DFT results

V4Fe5Ga in P4/mmm, (110) surface, 4.0 Å film
functional: PBEsol
remark: doubtful
average distance from each atom to its closest neighbor: 2.296 angstrom
separation of the film's two opposite outermost atomic planes: 2.857 angstrom
min. internuclear distance: 2.249 angstrom

ZrTiSn in P4/nmm, Na substituting for Zr, 1 in 8
functional: PBEsol
substitution energy E_sub: 2.10 eV

TeAsCl, As(Te) (q = 0) in a sheet, 36-atom supercell
functional: LDA
remark: doubtful
work function Φ: 6.93 eV

Cu₂SO₅ in C2/m, no. 12
functional: r2SCAN
volumetric mass density: 4.150 g/cc
average distance from each atom to its closest neighbor: 1.630 angstrom
a: 9.358 angstrom
lattice parameter b: 6.359 angstrom
unit-cell parameter c: 7.654 angstrom
angle between the a and c axes of the conventional cell: 122.8 deg
expt.: density 4.17 g/cm³ (dolerophanite, measured specific gravity), a = 9.355, b = 6.312, c = 7.628 Å (monoclinic dolerophanite, C2/m setting, x-ray diffraction, on the paper's own axes)

Co2P2O7 in C2/m, (110) surface, 5.0 Å film
functional: PBEsol
remark: doubtful: the cell's symmetry or starting geometry may have kept it from a lower structure
surface energy per unit area: 0.46 J/m²

GaZn₂Co₂ in P4/mbm, no. 127, (1 0 0) face, t_film = 8.8 Å
functional: HSE06
calculated band gap: 0.00 eV

BeHg2ZnSeTe3 in Pm
functional: SCAN+rVV10
calculated band gap: 0.49 eV

Mo₄Sc₄B₃C₃ in P1̄, no. 2
functional: PET-OMAD-S (machine-learned potential)
S-wave velocity of the polycrystalline material: 4.134 km s⁻¹
elastic Debye temperature θD: 576.2 K

Ta₈Nb in I4/mmm, no. 139
functional: PBEsol
calculated band gap: 0.00 eV

SnNiAuIn in P3m1, no. 156, In(Ni) (q = 0) (next to 2 Au, 3 In and 3 Sn), 36-atom supercell, elemental reference states
functional: SevenNet-l3i5 (machine-learned potential)
ΔEf: 1.12 eV

stannite ZnCu₂GeSe₄, P(Zn), 1-in-4 replacement
functional: r2SCAN
a: 5.633 angstrom
unit-cell parameter c: 11.16 angstrom
average distance from the dopant site to its 4 nearest neighbors: 2.562 angstrom
relative change in volume per atom: 1.637 %

Ga₅NiSc₆ in Cmmm, no. 65, (0 1 0) face, t_film = 20.8 Å
functional: BEEF-vdW
DOS within ~0.2 eV of EF: 0.742 states/eV per atom